First-principles data

Compound	Symmetry	Theory	Result	lab value
La2CuTiO6	P2/m	r²SCAN+U	theoretical direct band gap 0.93 eV	-
Ag2PdCl4	C2/m	HSEsol	theoretical direct band gap 2.41 eV; density 4.78 g cm⁻³; energy relative to the most stable decomposition products 15 meV per atom	-
tetragonal Cs₃Sr₂H₇	I4/mmm, #139	HSEsol	theoretical direct band gap 3.61 eV; density 3.36 g cm⁻³; energy relative to the most stable decomposition products 29 meV per atom	-
paratellurite (tellurium dioxide)	-	HSE06	theoretical direct band gap 4.21 eV	smallest direct gap = 3.79 eV (alpha-TeO2 (paratellurite), powder, diffuse reflectance spectroscopy)
tetragonal Ba₂PtH₆	I4/mmm, #139	HSE06	theoretical direct band gap 2.10 eV	-
tetragonal Na₁₁O₄N	I4/m, #87	HSE06	theoretical direct band gap 1.49 eV	-
monoclinic Na₂CoO₃	C2/m, #12	r²SCAN	theoretical direct band gap 0.36 eV	-
tetragonal Na₂SiN₂	P4₂/mcm, #132	HSE06	theoretical direct band gap 3.19 eV; density 2.66 g cm⁻³; energy relative to the most stable decomposition products 204 meV per atom	-
Cs2KYBr6	C2/c	HSE06	theoretical direct band gap 5.58 eV	-
Bi2Sc2Hf3S12	P1	HSE06	theoretical direct band gap 2.46 eV	-
CsSbF6	F-43m	PBE0	theoretical direct band gap 8.96 eV; density 2.91 g cm⁻³; energy relative to the most stable decomposition products 31 meV per atom	-
trigonal Li₂BaS₂	P3̄m1, #164	HSE06	theoretical direct band gap 4.04 eV	-